1. AgCuF6 [No. 148], (11-20) plane strained biaxially by +1.2%: r2SCAN meta-GGA (remark: without LO-TO splitting) maximum zone-center phonon frequency (no LO-TO splitting) 511 cm^-1
2. YLuZr [No. 156]: DFT (PBEsol) elastic constant C13 24.98 GPa, elastic constant C33 113.0 GPa, elastic constant C44 22.46 GPa, direction-averaged ω_p 3.608 eV, in-plane Drude plasma frequency 3.973 eV, ω_p ∥ c 2.735 eV
3. BaCa4O5 [No. 12]: DFT (PBEsol) low-frequency dielectric constant 26.4
4. rock-salt CaO [Fm-3m]: PBEsol0 (remark: without LO-TO splitting) maximum zone-center phonon frequency (no LO-TO splitting) 294 cm^-1; vs experiment: highest zone-centre phonon = 311 cm⁻¹
5. ZrNbGe2O8 [Immm], at 5 GPa: HSE06 hybrid DFT calculated E_gap 0.00 eV
6. ZnTa2N4 [No. 227]: DFT (PBEsol) ν_VRH 0.268, longitudinal sound speed in the polycrystalline material 6.257 km s⁻¹, v_t (polycrystal) 3.522 km s⁻¹, elastic-constant Debye temperature T_D 513.6 K
7. AgCuHgSiSe4 [No. 82]: AM05 volume 23.8 Å³ per atom
8. calcium fluoride [No. 225], ε_[110] = +0.75%, uniaxial: PET-OMat-S (machine-learned potential) volume 14.0 Å³ per atom; vs experiment: unstrained CaF2 (Fm-3m): volume = 13.58 Å³/atom (diffraction)
9. Y3CuO6 [No. 2]: r2SCAN+D3(BJ)-ATM average electron effective mass 2.05 m_e
10. CuAgCdSnSe4 [No. 82]: LDA+U volume 24.8 Å³ per atom
11. Ag2CdSnS2Se2 [C2]: HSE06 hybrid DFT heat of formation -0.44 eV/atom
12. Cs4KCuO2Te [No. 123]: DFT (PBEsol) volume 34.7 Å³ per atom